Calculated properties

With r2SCAN, we obtain for Cl3KMg in P4/mbm a volume of 24.2 Å³ per atom. Experiment gives AgF3Zn (Pm-3m) a volume of 11.77 Å³/atom (diffraction). Calculations on AgF3Zn in R-3c with r2SCAN yield a volume of 12.4 Å³ per atom. Measurements on As3Be3ClLi4O12 (P-43n) find a volume of 12.15 Å³/atom (298 K, diffraction). With r2SCAN, we obtain for As3Be3ClLi4O12 in P-43n a volume of 12.1 Å³ per atom. Experiment gives Ho3GaO6 (Cmc21) a volume of 13.25 Å³/atom (diffraction). Calculations on Ho3GaO6 in Cmc21 with r2SCAN yield a volume of 13.0 Å³ per atom. With r2SCAN, we obtain for AlH6La in R-3m a volume of 9.7 Å³ per atom. With r2SCAN, we obtain for Mn2CoGa in Imm2 a volume of 13.1 Å³ per atom. Calculations on S5Sm2Sn in Pbam with r2SCAN yield a volume of 21.6 Å³ per atom. With r²SCAN+U, we obtain for Ca2TiNbO6 in P21/m a volume of 11.9 Å³ per atom.